Ca3Ag2 [No. 127], (100)-oriented surface, t_film = 12.0 Å by HSE12s+SOC => work function 2.94 eV
SrRh2Ga2 [No. 67], substitutional silicon impurity at the gallium site (Si_Ga) (4-fold site), 1/12 substitution by r2SCAN => density of states N(E) averaged over approximately E_F ± 0.4 eV 0.393 states/eV per atom
Pd5Ag4 [No. 139], (100)-oriented surface, t_film = 4.2 Å by r2SCAN => density of states N(E) averaged over approximately E_F ± 0.2 eV 1.153 states/eV per atom
Zr2AlFe7Au2 [No. 6], distant dopant pair by EAM (force field) => E_int of the pair (< 0 for attraction) 0.055 eV
MgZn2Se2Te [No. 8], (010)-oriented surface, t_film = 8.3 Å by PBEsol => γ_surf 0.39 J m⁻²
Ti4Nb3MoFe4 [P2/m] by r2SCAN => ΔE_f 0.09 eV/atom
Cd5ZnS4Te2 [No. 25] by HSE06 => ΔE_f -0.67 eV/atom
Mg2PdGa3 [No. 194], (10-10)-oriented surface, t_film = 9.0 Å by GAM => density of states N(E) averaged over approximately E_F ± 0.2 eV 0.358 states/eV per atom
Cu3In2 [No. 164] by r²SCAN+rVV10 => ΔE_f -0.01 eV/atom
V9Se8 [No. 1] by HSE06 => density of states N(E) averaged over approximately E_F ± 0.4 eV 0.412 states/eV per atom
IrRhPd [No. 164], (0001)-oriented surface, t_film = 13.3 Å by r²SCAN+SOC => density of states N(E) averaged over approximately E_F ± 0.2 eV 1.259 states/eV per atom
WMoSTe3 [No. 11], nanosheet, 2-layer slab by mTASK => calculated E_g (direct) 1.326 eV
AuCu3 [No. 139] by r2SCAN => average volume per atom 13.0 Å3/atom; vs expt.: AuCu3 (Pm-3m): volume 13.08 Å³/atom (diffraction)
Ge7SbSi16 [No. 12], close dopant pair by PBEsol => E_int of the pair (< 0 for attraction) 0.208 eV
VPt3, thin (001)-oriented layer, ~9 Å thick ({0001} of the parent hexagonal lattice), outermost Pt replaced by Rh by HSEsol => density of states N(E) averaged over approximately E_F ± 0.2 eV 0.744 states/eV per atom
ZrV2B2 [No. 139] by PET-OMat-S (machine-learned potential) => elastic constant C44 150.0 GPa, ν_VRH 0.255
CaTl2O4 [No. 63] by MS0 => calculated electronic gap between occupied and empty levels 0.132 eV
Ag6SnSb [P4/mmm], Ga substituting for Sn, 1 in 4 by r²SCAN+SOC (remark: doubtful: it includes the strain energy of another functional's geometry) => ΔE_sub 0.03 eV
Y8C3N [No. 166] by SCAN+rVV10 (remark: doubtful: it includes the strain energy of another functional's geometry) => ΔE_f -0.68 eV/atom
MgHgSi2As4 [No. 82] by r²SCAN+rVV10 => calculated largest E_g near the Fermi energy 1.121 eV, calculated electronic gap between occupied and empty levels 1.121 eV
Ta2WMn [No. 123] by PBEsol (remark: without LO-TO splitting) => highest optical phonon frequency at Γ 267 cm⁻¹
LaPtAs [No. 109], (110)-oriented surface, t_film = 4.5 Å by r2SCAN => work function 3.43 eV
RaMn2Bi2 [No. 139], neutral radium vacancy (V_Ra), periodic cell with 25 atoms by PBEsol => density of states N(E) averaged over approximately E_F ± 0.4 eV 0.475 states/eV per atom, net spin magnetic moment per cell 0.000 Bohr magnetons, largest on-site spin moment 3.836 Bohr magnetons
K3H2F [Immm], (100) surface, 9.7 Å film by PBEsol+D3(BJ) => valence band maximum below the vacuum level 3.51 eV